PBEsol predicts that AlGa2P2Sb (Cm) (remark: doubtful) has a hole mass (harmonic mean over directions) of 0.184 m_e.

HSE06 gives IrPtSi (F-43m) an energy of formation of -0.84 eV per atom.

WC predicts that FeAu (P4/nmm) has a density of states within about 0.2 eV of the Fermi level of 0.700 states/eV per atom, a mean Fermi velocity of 4.173 10⁵ m/s, a spin polarisation near the Fermi level of -51.48 % and a largest spin moment on one atom of 2.595 μB. Measurements on FeAu (P4/mmm) find an ordered moment of 2.5 μB (film, for Fe).

r²SCAN+D3(BJ) gives KGaBr3 (C2/m) (in the unit cell of RbGaBr3) a calculated smallest direct gap of 3.561 eV.

PET-MAD-S 1.6 (machine-learned potential) predicts that RaCaSe2 (R-3m) has an elastic constant C44 of 34.30 GPa, a Poisson's ratio (Hill average) of 0.236, a longitudinal speed of sound in a polycrystal of 3.751 km/s, a transverse speed of sound in a polycrystal of 2.206 km/s and an elastic Debye temperature of 227.3 K.

PET-OMat-S (machine-learned potential) predicts that Sn5SiC2 (R3m) has a volume of 22.6 Å³ per atom.

WC gives Rb2Pt (Fm-3m) (on the lattice of K2Pt) a calculated band gap of 1.58 eV.

OFR2 gives Mo2SiGe (Cmmm) an energy of formation of 0.12 eV per atom.

PBEsol gives FrCuS (Cmcm) (remark: doubtful) a hole mass (harmonic mean over directions) of 0.495 m_e.

HSE06 gives wurtzite-derived Zn3MoN4 ((001) in-plane biaxial strain of -2%) a calculated smallest direct gap of 3.554 eV.

PBEsol gives Cs2NaCdF6 (Fm-3m) ((001) biaxial strain, ε∥ = +3.6%, ε⊥ = 0) (remark: without LO-TO splitting) a top optical phonon of 377 cm⁻¹.

r2SCAN gives Ca2Ge2TeSe3 (Pm) a mean electron mass of 0.27 electron masses.

PBEsol predicts that Mn3Fe (Pm-3m) has an energy of formation of 0.00 eV per atom.

HSE06 gives BiSbNb2O8 (P-1) (remark: doubtful: it includes the strain energy of another functional's geometry) an energy of mixing from BiNbO4 and SbNbO4 in the P-1 structure of -6.072 meV/atom.

PBEsol gives CsBaP (P4/nmm) an energy of formation of -0.68 eV per atom.

vdW-DF-C09 predicts that Ag2CdGeSeTe3 (Cm) (+2% uniaxial strain along [100]) has a volume of 30.7 Å³ per atom.

r2SCAN predicts that NbO (Pm-3m) (+0.5% uniaxial strain along [111]) (remark: without LO-TO splitting) has a top optical phonon of 492 cm⁻¹.

HSE06 gives post-perovskite MgGeO3 (Cmcm) (+0.5% biaxial strain in the (100) plane) a calculated smallest direct gap of 4.682 eV. In experiments on unstrained MgGeO3 (Pbca), the optical gap is 5.68 eV (polycrystal, 295 K, diffuse reflectance).

PBEsol predicts that TiVC (P4/nmm) has a resistivity times mean free path, ρλ (in the basal plane) of 8.692 10⁻¹⁶ Ω m², a resistivity times mean free path, ρλ (along c) of 10.87 10⁻¹⁶ Ω m², a Poisson's ratio (Hill average) of 0.263, a longitudinal speed of sound in a polycrystal of 8.451 km/s, a transverse speed of sound in a polycrystal of 4.793 km/s and an elastic Debye temperature of 705.6 K.

mBEEF predicts that NiPtH6 (R-3) has a calculated band gap of 0.00 eV.

PET-MAD-S 1.6 (machine-learned potential) predicts that Hg3Cd5S5Se3 (P3m1) has an energy of formation of -0.59 eV per atom.

r²SCAN+rVV10 gives HfTi4S4Se6 (P3m1) (-3.6% strain along [1-100], no Poisson relaxation) a density of states within about 0.4 eV of the Fermi level of 0.272 states/eV per atom.

PBEsol+SOC predicts that Fe4CoNiB4 (C2/m) (remark: doubtful: it includes the strain energy of another functional's geometry) has an energy of mixing from Fe2NiB2 and Fe2CoB2 in the Cmmm structure of 4.009 meV/atom.

LDA gives Rb3KSe2 (P-4m2) a mean electron mass of 0.30 electron masses.

r²SCAN+rVV10 predicts that TiHf2S2Se4 (C2) (remark: doubtful) has a mean electron mass of 0.59 electron masses.

HSE06 gives TiVSi (P4/nmm) (+2% strain along [100], no Poisson relaxation) a density of states within about 0.2 eV of the Fermi level of 0.429 states/eV per atom, an energy relative to the unstrained cell of 3.123 meV/atom and a uniaxial stress, positive in tension of 3.603 GPa.

PBEsol gives HfPt2O6 (P-31m) (remark: doubtful) a hole mass (harmonic mean over directions) of 2.059 m_e.

PBEsol predicts that Pb3CdSeTe3 (Amm2) has a volume of 31.5 Å³ per atom.

r2SCAN predicts that BeCdGe2As4 (I-4) (-2% uniaxial strain along [001]) has an energy relative to the unstrained cell of 2.105 meV/atom and a uniaxial stress, positive in tension of -1.482 GPa.

r²SCAN+SOC predicts that ZnPd2Al4 (Cmmm) has a volume of 15.5 Å³ per atom.

HSE12s predicts that TaRu5 (Amm2) has a density of states within about 0.4 eV of the Fermi level of 0.783 states/eV per atom.

revM06 predicts that LiGaC (F-43m) (in the unit cell of LiAlC) has a calculated smallest direct gap of 4.851 eV.